formula  space group  system  lab value  theory  remark  result
CsK2Br3  P-3m1  neutral Cs-on-K antisite, 24-atom cell  -  AM05  -  computed widest DOS gap near the Fermi level EF 4.434 eV; computed E_LUMO − E_HOMO 4.434 eV
monoclinic Zn5CdS6  Cm  -  -  r2SCAN+SOC  -  computed widest DOS gap near the Fermi level EF 2.358 eV; computed E_LUMO − E_HOMO 2.358 eV
cubic ZnO2  -  B replacing Zn, substituted fraction x = 1/8  ZnO2 (Pa-3): band gap 4.6 eV (nanostructure, optical absorption)  BLYP  doubtful  computed widest DOS gap near the Fermi level EF 1.298 eV
rhombohedral W2Ba3O9  R-3m  Sr substitutional on Ba (SrBa) (site 1 of 2), substituted fraction x = 1/12  -  HSE06  -  computed widest DOS gap near the Fermi level EF 4.207 eV; computed E_LUMO − E_HOMO 4.207 eV
rhombohedral discandium trisulfide  R-3  -  Sc2S3 (Fddd): band gap 2.78 eV  AM05  -  computed widest DOS gap near the Fermi level EF 1.423 eV; computed E_LUMO − E_HOMO 1.423 eV
orthorhombic AlGa2YN4  Pmm2  S substitutional on N (SN) (next to 2 Al and 2 Ga), doped with 12.5% sulfur  -  HSE06  -  computed widest DOS gap near the Fermi level EF 1.999 eV; computed E_LUMO − E_HOMO 0.000 eV
trigonal germanium  P-3m1  -  -  r2SCAN50  doubtful: the run may have ended in a false, metastable or unconverged electronic or spin state  computed widest DOS gap near the Fermi level EF 0.499 eV; computed E_LUMO − E_HOMO 0.499 eV
orthorhombic ordered In0.875Ga0.125P0.5As0.5  Pmm2  neutral In vacancy (VIn) (site 2 of 4), 32-atom supercell  -  MVS  -  computed widest DOS gap near the Fermi level EF 1.445 eV; computed E_LUMO − E_HOMO 0.000 eV
B3 lithium chloride  -  -  LiCl (Fm-3m): band gap 9.33 eV  MS0  -  computed widest DOS gap near the Fermi level EF 7.067 eV; computed E_LUMO − E_HOMO 7.067 eV
tetragonal Rh2CdO4  I41/amd  Ir substitutional on Rh (IrRh), substituted fraction x = 1/8  -  vdW-DF-cx  -  computed widest DOS gap near the Fermi level EF 0.546 eV; computed E_LUMO − E_HOMO 0.546 eV
trigonal ScK2CsP2O8  P-3m1  -  -  SOGGA  -  computed widest DOS gap near the Fermi level EF 4.172 eV; computed E_LUMO − E_HOMO 4.172 eV
trigonal ordered Ga0.625Al0.375Se0.875S0.125  P3m1  -  -  DD-r2SCANH  -  computed widest DOS gap near the Fermi level EF 2.039 eV; computed E_LUMO − E_HOMO 2.039 eV
monoclinic ordered Hg0.125Zn0.875Se0.125Te0.875  Pm  neutral Hg-on-Zn antisite (HgZn) (site 2 of 7), 32-atom supercell  -  HSE06  -  computed widest DOS gap near the Fermi level EF 1.428 eV; computed E_LUMO − E_HOMO 1.428 eV
orthorhombic Zn6CdO7  Imm2  neutral O vacancy (VO) (site 2 of 4), 28-atom supercell  -  HSE06  -  computed widest DOS gap near the Fermi level EF 1.347 eV; computed E_LUMO − E_HOMO 1.347 eV
rhombohedral NiMgO3  R-3  -  -  HSE06  -  computed widest DOS gap near the Fermi level EF 3.007 eV; computed E_LUMO − E_HOMO 3.007 eV
orthorhombic LaGaO3  Pnma  Se substituting for Ga, 1 in 8  undoped LaGaO3 (orthorhombic perovskite, Pnma): band gap 4.4 eV  LDA  doubtful  computed widest DOS gap near the Fermi level EF 1.717 eV
3R delafossite CuYO2  -  -  CuYO2 (phase not stated): optical gap 3.5 eV  HSE06  -  computed widest DOS gap near the Fermi level EF 3.961 eV; computed E_LUMO − E_HOMO 3.961 eV
tetragonal AlTlLi2Se4  I-4  neutral Tl vacancy (VTl), 40-atom supercell  -  HSE06  -  computed widest DOS gap near the Fermi level EF 1.133 eV; computed E_LUMO − E_HOMO 0.997 eV; total magnetic moment per cell 1 μB; maximum site-projected spin moment 0.278 μB
orthorhombic ordered K0.2Na0.8I  Immm  -  -  r²SCAN  -  computed widest DOS gap near the Fermi level EF 4.348 eV; computed E_LUMO − E_HOMO 4.348 eV
trigonal AgAuF6  P312  neutral F vacancy (VF), 24-atom supercell  -  DD-PBE0  -  computed widest DOS gap near the Fermi level EF 1.066 eV; computed E_LUMO − E_HOMO 1.066 eV; total magnetic moment per cell 1 μB; maximum site-projected spin moment 0.484 μB
rhombohedral ordered Cd0.625Zn0.375S0.125Se0.875  R3m  neutral Se vacancy (VSe) (site 2 of 7), 48-atom supercell  -  HSEsol  -  computed widest DOS gap near the Fermi level EF 1.560 eV; computed E_LUMO − E_HOMO 1.560 eV
InAl7P2As6  Pm  neutral As-on-P antisite (next to 4 Al), 32-atom cell  -  HSE06  -  computed widest DOS gap near the Fermi level EF 2.062 eV; computed E_LUMO − E_HOMO 2.062 eV
cubic FeTl2LiF6  Fm-3m  neutral Fe vacancy (VFe), 40-atom supercell  -  PBEsol  doubtful  computed widest DOS gap near the Fermi level EF 0.417 eV
trigonal ordered SnS1.2Se0.8  P-3m1  neutral S self-interstitial (S_i), 45-atom supercell  undoped SnS1.2Se0.8 (alloy, P-3m1): band gap 1.71 eV (300 K, piezoreflectance)  HSE06+D3(BJ)  -  computed widest DOS gap near the Fermi level EF 0.981 eV; computed E_LUMO − E_HOMO 0.981 eV
6H-carborundum  -  Ir substitutional on Si (IrSi) (site 2 of 3), substituted fraction x = 1/24  undoped SiC (6H, P63mc): band gap 3.0 eV (UV-Vis-NIR transmission)  r²SCAN  -  computed widest DOS gap near the Fermi level EF 0.733 eV; computed E_LUMO − E_HOMO 0.000 eV
wolframite indium orthotantalate  P2/c  Tl substitutional on In (TlIn), doped with 25% thallium  -  HISS  -  computed widest DOS gap near the Fermi level EF 5.538 eV; computed E_LUMO − E_HOMO 5.538 eV
tetragonal rubidium tetracyanoborate  I41/a  neutral Rb vacancy (VRb), 40-atom supercell  -  vdW-DF-cx  -  computed widest DOS gap near the Fermi level EF 6.071 eV; computed E_LUMO − E_HOMO 0.000 eV
kagome-staircase nickel orthovanadate  -  N substitutional on O (N_O) (site 2 of 3), substituted fraction x = 1/16  undoped Ni3V2O8 (Kagome staircase, commensurate antiferromagnetic state, Cmce): band gap 2.35 eV (single crystal, 1.6 K, optical absorption)  RS-DDH  -  computed widest DOS gap near the Fermi level EF 0.990 eV; computed E_LUMO − E_HOMO 0.980 eV; total magnetic moment per cell 11 μB; maximum site-projected spin moment 1.659 μB
tetragonal MnY2AsO8  I-4m2  -  -  HSE06  -  computed widest DOS gap near the Fermi level EF 3.244 eV; computed E_LUMO − E_HOMO 3.244 eV; maximum site-projected spin moment 1.616 μB
rhombohedral MnPbNa2Cl6  R3  -  -  HSE06  -  computed widest DOS gap near the Fermi level EF 4.520 eV; computed E_LUMO − E_HOMO 4.520 eV; maximum site-projected spin moment 4.630 μB
monoclinic CoLi17O18  C2  pair in the middle configuration  -  r²SCAN  -  computed widest DOS gap near the Fermi level EF 1.038 eV; computed E_LUMO − E_HOMO 1.038 eV
rhombohedral Ni2SrAs2O8  R-3  neutral Ni vacancy (VNi), 52-atom supercell  -  HSE06  -  computed widest DOS gap near the Fermi level EF 3.496 eV; computed E_LUMO − E_HOMO 0.147 eV; total magnetic moment per cell 12 μB; maximum site-projected spin moment 1.731 μB